Crystal & Space group & Theory & Remark & top zone-centre optical mode [cm-1] & experiment \\
\hline
CuCNS & P63mc & r²SCAN & without LO-TO splitting & 2237 & CuCNS (3-layer polytype, R3m): highest zone-centre phonon 2173 cm⁻¹ (powder, Raman) \\